HSE06 predicts that ZnTe (P6422) has a cell volume per atom of 26.1 Å³ per atom. In the lab, ZnTe (F-43m) shows a volume of 28.08 Å³/atom (diffraction).
PBEsol gives Pt_Cu (next to 7 Cu, 2 Ni and 3 Zn) in triclinic NiCu7Zn4 (P-1) (1 in 14) a near-Fermi-level density of states (DOS, window half-width ≈ 0.4 eV) of 0.366 states/eV per atom.
vdW-DF3-opt2 gives the monoclinic CaAg2ZnF8(0 1 0) surface (C2/m) (10.3 Å film) a near-Fermi-level density of states (DOS, window half-width ≈ 0.2 eV) of 0.508 states/eV per atom.
r2SCAN gives P_Bi in tetragonal Sc2BiO2 (I4/mmm) (1 in 5) a lattice constant a of 3.669 Å, a c-axis length of 12.64 Å, an avg. dopant–NN distance (20 neighbors) of 3.683 Å and a lattice volume change on a per-atom basis of -0.599 %.
PBEsol predicts that tetragonal Ta8Sn (I4/mmm) has an enthalpy of formation of -0.01 eV per atom.
LDA gives an isolated sheet of triclinic AuCoF6 (P-1) (3 layers) (remark: doubtful) a magnetization M of 0.17 μB per atom.
BLYP gives a (100) film of BaPdSn3 (about 10 Å thick, with Pt for the outermost Pd) (remark: doubtful) a near-Fermi-level density of states (DOS, window half-width ≈ 0.2 eV) of 0.467 states/eV per atom.
r2SCAN predicts that As_P (site 1 of 2) in monoclinic Y5HfP6 (C2/m) (1 in 18) has an energy of substitution of 0.20 eV.
r2SCAN+rVV10 predicts that Ta_Pb in rhombohedral Mg2PbMnO6 (R3) (1 in 4) has a total spin moment ms of the cell of 13 μB and a largest local magnetic moment (spin contribution) of 2.926 μB.
PBEsol gives the (110) surface of Rh2ZnB (Cmcm) (13.9 Å film) a surface energy γ of 2.32 J/m^2.
HSE03 predicts that PtPdAg14 (Amm2) has a near-Fermi-level density of states (DOS, window half-width ≈ 0.4 eV) of 0.267 states/eV per atom.
TASK predicts that the hexagonal ordered Ba0.5Ca0.5As(11-20) surface (P-6m2) (9.5 Å film) has a valence band maximum below the vacuum level of 2.19 eV.
MVS gives the hexagonal ScV2B6(10-10) surface (P6/mmm) (13.6 Å film) a near-Fermi-level density of states (DOS, window half-width ≈ 0.2 eV) of 0.261 states/eV per atom.
PBEsol gives the tetragonal TiAuAl(1 1 0) surface (I4mm) (4.1 Å film) a near-Fermi-level density of states (DOS, window half-width ≈ 0.2 eV) of 1.447 states/eV per atom.
WC predicts that Ti8In2C3N3 (P-3m1) has a near-Fermi-level density of states (DOS, window half-width ≈ 0.4 eV) of 0.344 states/eV per atom.
r2SCAN gives a neutral Zr-on-Al antisite (site 1 of 4) in YZr3Al8 (P3m1) (36-atom cell) a mean outward displacement of first-shell atoms from the defect site of 0.059 Å and a maximum displacement of a host atom from its unrelaxed position of 0.095 Å.